First-principles data

Crystal  Space group  System  Functional  Remark  Computed E<sub>g</sub> (direct) [eV]  lab value
SrBr<sub>2</sub>(100) surface  Pnma  17.3 Å thick film  HSE06@PBE  -  5.528  -
PbSnS<sub>2</sub>(010) surface  Amm2  10.3 Å thick film  PBEsol  doubtful  1.038  -
2H-PbI2  P-3m1  sheet, 4 layers  r²SCAN+rVV10  -  2.625  bulk PbI2 (hexagonal, P-3m1): band gap = 2.32 eV (298 K)
tetragonal HfO<sub>2</sub>(101) surface  -  8.8 Å thick film  PBE0@PBE  -  7.040  bulk HfO2 (monoclinic, P21/c): smallest direct gap = 5.61 eV (powder, 300 K, diffuse reflectance)
Al<sub>2</sub>CTe(11-20) surface  R3m  7.3 Å thick film  HSE06  -  1.585  -
rock-salt PbTe  Fm-3m  -  HSE06  -  1.085  smallest direct gap = 0.32 eV (rocksalt, 300 K)
MgSiN2  R3m  (11-20) surface, 4.6 Å film  PBE+D3(BJ)  -  1.386  MgSiN2 (Pna21): smallest direct gap = 6.35 eV (film, optical transmittance)
ordered In<sub>0.5</sub>Ga<sub>0.5</sub>As<sub>0.5</sub>P<sub>0.5</sub>(010) surface  Pmc2<sub>1</sub>  14.3 Å thick film  HSE06@PBE  -  1.304  -
BiSbTe<sub>2</sub>Se  R3m  two-dimensional (2D) nanosheet, layer count 3  r²SCAN+D3(BJ)  -  0.227  -
ordered GaP<sub>0.6</sub>As<sub>0.4</sub>(11-20) surface  R3m  7.8 Å thick film  LDA  -  1.507  GaP0.6As0.4 (alloy, F-43m): smallest direct gap = 2.16 eV (polycrystal, 1e+17 carriers per cm³, 300 K, electroreflectance)
ordered In<sub>0.5</sub>Ga<sub>0.5</sub>Se<sub>0.5</sub>Te<sub>0.5</sub>  R3m  -  LDA (VWN)  -  0.353  -
gamma-CsPbI<sub>3</sub>  -  -  HSEsol  -  3.209  -
BeZn<sub>2</sub>S<sub>3</sub>  P3m1  -  PBEsol  -  2.745  -
InGaS<sub>3</sub>(10-10) surface  R32  7.4 Å thick film  PBE  -  1.502  bulk InGaS3 (P61): band gap = 2.73 eV (imaging spectroscopic ellipsometry)
rock-salt CsI(001) surface  -  11.7 Å thick film  r2SCAN  -  4.544  bulk CsI (Pm-3m): band gap = 6.4 eV
CuPt-ordered InGaSb2  R3m  (11-20) surface, 9.1 Å film  PBE  -  0.789  bulk Ga0.5In0.5Sb (alloy, F-43m): band gap = 0.43 eV